First-principles data

r²SCAN gives LiPbTiH$_6$ (#216) a magnetization M of 0.09 μB/atom.
PBE+D3(BJ) predicts that ZrPtS4 (P2/m) (remark: without LO-TO splitting) has an ω$_{max}$(Γ) of 341 cm^-1.
PBEsol predicts that ordered PbSe$_{0.5}$Te$_{0.5}$ (#26) has a lattice constant a of 4.439 Å, a b-axis length of 4.440 Å, a c-axis length of 12.70 Å, a mass density of 8.240 g/cm3, a mean nearest-neighbour distance of 3.032 Å and a shortest Te–X distance (X in the first shell) of 3.112 Å.
SevenNet-0 (machine-learned potential) gives Ge$_2$Si$_9$C (#156) a cell volume per atom of 19.3 Å^3/atom.
r²SCAN predicts that vacancy-ordered double perovskite Cs$_2$PtI$_6$ (+2.4% biaxial strain in the (111) plane) has a cell volume per atom of 44.5 Å^3/atom. Experiment gives unstrained Cs2PtI6 (Fm-3m) a volume of 38.59 Å³/atom (diffraction).
PBE gives Au3Zn (Pm-3m) a density of electronic states g(E) within roughly 0.2 eV on either side of the Fermi level of 0.325 states/eV per atom and a Fermi velocity averaged over the Fermi surface of 10.02 10⁵ m/s.
PBE predicts that In$_3$As$_2$Sb (#6) has an incompressibility of 44 GPa.
PBEsol predicts that CdHgZr2S6 (R32) (+1.6% biaxial strain in the (0001) plane) has a lattice constant a of 6.713 Å, a c-axis length of 17.13 Å, a mass density of 5.125 g/cm3, a mean nearest-neighbour distance of 2.507 Å, a shortest Cd–X distance (X in the first shell) of 2.496 Å and a longest Cd–neighbour distance in the first coordination sphere of 2.496 Å.
PBE+U gives Mg3FeNi8O16 (R3m) a cell volume per atom of 10.4 Å^3/atom.
PBE0@PBE gives CaAl2SnO6 (R32) (at 15 GPa) a computed VBM–CBM gap of 3.63 eV.
r2SCAN+rVV10 predicts that alpha-LiFeO2-type LiInO$_2$ has a direction-averaged hole mass m$_h$ (harmonic mean) of 0.947 m_0.
GW (G₀W₀@PBE) gives In3GaSe4 (P3m1) a computed lowest direct band-gap energy E$_{dir}$ of 0.991 eV.
PBEsol predicts that ordered Ga$_{0.5}$Al$_{0.5}$As$_{0.5}$Sb$_{0.5}$ (#25) (-3% biaxial strain in the (001) plane) (remark: without LO-TO splitting) has an ω$_{max}$(Γ) of 360 cm^-1.
PET-OMat-S (machine-learned potential) predicts that PbHfO$_3$ (#160) (+2% biaxial strain in the (0001) plane) has a strain energy per atom of 9.805 meV/atom and an average of the two in-plane principal stresses (tension taken as positive) of 5.287 GPa.
SevenNet-l3i5 (machine-learned potential) predicts that ScInO$_3$ (#8) (remark: without LO-TO splitting) has an ω$_{max}$(Γ) of 629 cm^-1.
PBEsol gives SiO2 (P6222) (+2.25% shear strain between [1-100] and [11-20]) a strain energy per atom of 1.201 meV/atom and a shear stress σ$_s$ of 1.242 GPa.